First-principles data

In experiments on unstrained WSe2 (P63/mmc), the volume is 20.26 Å³/atom (diffraction). According to LDA, 2H-WSe2 in P63/mmc (-1.5% uniaxial strain along [0001]) has a volume of 19 Å³/atom.

Experiment gives HfS2 (P-3m1) a band gap of 1.96 eV (n-type). At the HSE06 level, CdI2-type hafnium disulfide shows a calculated band gap of 1.7 eV.

According to PBE, ScInO3 in #12 has a density of 5.284 g/cm³, a mean distance to the nearest neighbour of 2.070 Å, a lattice constant a of 12.11 Å, a lattice constant b of 3.253 Å, a lattice constant c of 6.901 Å and a β of the conventional cell of 106.0 °.

According to PBEsol, Ni2MgGe in #225 (keeping the Ni2MgSn lattice) has a mean distance to the nearest neighbour of 2.638 Å and a mean distance from the Ge site to its 8 nearest neighbours of 2.638 Å.

According to PBEsol, Sr2TiNbO6 in #87 (-3% (001) biaxial strain) has a lattice constant a of 5.412 Å, a lattice constant c of 8.117 Å, a density of 5.756 g/cm³, a mean distance to the nearest neighbour of 2.077 Å, a shortest distance from Ti to its first shell of neighbours of 1.926 Å and a longest distance from Ti to its first shell of neighbours of 2.025 Å.

At the PBE level, LiZn3B in #191 (at 3 GPa) shows a volume of 13 Å³/atom.

At the LDA level, Tl4GeSnF12 in #164 (remark: doubtful) shows a hole mass (harmonic mean over directions) of 1.803 m_e.

At the PBE+D3(BJ) level, stage-2 lithiated graphite (LiC12) (+2.4% [1-100] uniaxial strain) shows a volume of 9 Å³/atom.